At the PBE level, a freestanding sheet of Cl4 Cr1 Fe2 In1 O4 (remark: not the ground state) shows a mean distance to the nearest neighbour of 2.117 Å, a height between the outermost atoms of 5.432 Å, a lattice constant a of 3.734 Å, a lattice constant b of 6.866 Å, a mean distance from Cr to its 4 nearest neighbours of 1.911 Å and a mean distance from Fe to its 4 nearest neighbours of 2.122 Å. At the PET-OMAD-S (machine-learned potential) level, Si on a lattice site (Si_Ge) (site 1 of 2) in germanium-III (1 out of 24) shows a substitution energy of 0.18 eV. According to PBE, cubic Pd1 Pt1 Si1 (#216) has a formation energy of -0.68 eV per atom. At the LDA level, a (010) slab of monoclinic C1 N1 Nb1 Ta1 (#8) (6.0 Å thick layer) shows a density of states within about 0.2 eV of the Fermi level of 0.662 states/eV per atom. At the MACE-MPA-0 (machine-learned potential) level, tetragonal Ga3 Pt1 Y1 (#119) shows a formation energy of -0.71 eV per atom. According to r2SCAN, a neutral Si vacancy defect (Vac_Si) (next to 1 Ge, 1 Si and 2 Sn) in tetragonal Ge1 Si5 Sn2 (#111) (32 atoms/cell) has a calculated gap between filled and empty levels of 0.000 eV. At the r2SCAN level, Ti2AgCu (P4mm) shows a density of states within about 0.4 eV of the Fermi level of 0.562 states/eV per atom. According to HSE06@PBE, the (110) surface of MgZnHF3 (Cmcm) (13.5 Å film) has an electron affinity of 2.09 eV. At the mBJ level, tetragonal As1 In4 P2 Sb1 (#111) shows a hole mass (harmonic mean over directions) of 0.112 m_e. According to PBEsol, the (100) surface of Pt2InAs (Pmn21) (7.4 Å film) has a surface energy of 1.18 J/m². At the SevenNet-l3i5 (machine-learned potential) level, zinc-blende aluminum nitride shows a volume of 10.7 Å³ per atom. Experimentally, AlN (P63mc) has a volume of 10.43 Å³/atom (diffraction). According to PBE+D3(BJ), a (0001) slab of beta-silicon nitride (5.9 Å thick layer) has a surface energy of 3.07 J/m². Experimentally, Si3N4 (phase not stated) has a mean surface energy of 1.8 J/m² (powder, clean, not oxidised). According to PBE, Mn substituting for Cu in AgCuS (Cmcm) (under +1.5% of biaxial strain in the (001) plane, 1 in 8) has a net spin moment of the cell of 4 μB and a largest spin moment on one atom of 3.659 μB. According to HSE06@PBE, a freestanding sheet of germanium telluride (GeTe) has an electron affinity of 3.18 eV. At the rev-vdW-DF2 level, a freestanding sheet of monoclinic Pt2 S1 Se3 (#8) (1 ML) (remark: doubtful) shows an electron affinity of 4.80 eV. According to r2SCAN, tetragonal Ge2 Ni2 Y1 (#139) has a density of states within about 0.4 eV of the Fermi level of 0.622 states/eV per atom. According to PBEsol, the (010) surface of CaHfPt2 (Amm2) (6.8 Å film) (remark: doubtful: it includes the strain energy of another functional's geometry) has a surface energy of 1.52 J/m². According to HSE06, tetragonal Pb2 S1 Se1 (#123) (remark: doubtful: it includes the strain energy of another functional's geometry) has an energy of mixing from PbS and PbSe in the Fm-3m structure of 11.70 meV/atom. According to PET-OMAD-S (machine-learned potential), a vanadium-on-W substitution in hexagonal Mo1 Se2 Te2 W1 (#187) (1 out of 4) (remark: doubtful: it includes the strain energy of another functional's geometry) has a substitution energy of -0.81 eV. At the r2SCAN+D3(BJ) level, a freestanding sheet of α-magnesium chloride (#166) (2-layer-thick film) shows a calculated smallest direct gap of 6.933 eV. In the lab, bulk MgCl2 (R-3m) shows a band gap of 9.2 eV. At the LAK level, L12 Pd3Pt shows a volume of 16.2 Å³ per atom. According to revTPSS, a (11-20) slab of hexagonal Be1 Si1 Zr1 (#194) (9.3 Å thick layer) has a work function of 4.39 eV. According to PBE, the (11-20) surface of Si2CGe (P3m1) (6.8 Å film) has a calculated band gap of 0.16 eV. According to PBEsol, cubic magnesium phosphide (Mg3P2) (#224) has a birefringence (extraordinary less ordinary index) of 0.000. According to HSE06@PBE, a slab model of the (001) surface of calcium molybdate (CaMoO4) (~8 Å thick, outermost O replaced by S) has a calculated smallest direct gap of 2.903 eV. According to PBE, a Sb-on-Se substitution (Sb_Se) in a sheet of In2 S1 Se1 (11.1% Sb substitution) has a calculated widest gap near the Fermi level of 1.123 eV and a calculated gap between filled and empty levels of 0.000 eV. According to LDA, neutral N on the Al site (N_Al) in Ti2AlN MAX phase (32 atoms/cell) has a density of states within about 0.4 eV of the Fermi level of 0.500 states/eV per atom. According to PBEsol, a (100) slab of orthorhombic N2 Ta1 V1 (#44) (4.3 Å thick layer) has a work function of 3.71 eV. At the PET-MAD-S 1.6 (machine-learned potential) level, the (11-20) surface of RuCoNiGe6 (P3m1) (6.1 Å film) shows a surface energy of 1.03 J/m². According to PBEsol, a (001) slab of rock-salt barium selenide (13.1 Å thick layer) has an ionization energy of 4.26 eV. As measured, BaSe (cubic, Fm-3m) has an ionisation energy of 4.7 eV (298 K, photoelectric threshold). According to PET-OMat-S (machine-learned potential), a (10-10) slab of trigonal Co2 Fe1 Si6 (#164) (6.5 Å thick layer) has a surface energy of 1.68 J/m². According to revPBE, a neutral O vacancy defect (Vac_O) (next to 2 Ir and 1 Ti) in orthorhombic Ir1 O4 Ti1 (#65) (24-site supercell, all Δμ = 0 relative to the elemental phases) (remark: doubtful: it includes the strain energy of another functional's geometry) has a formation energy of 3.27 eV.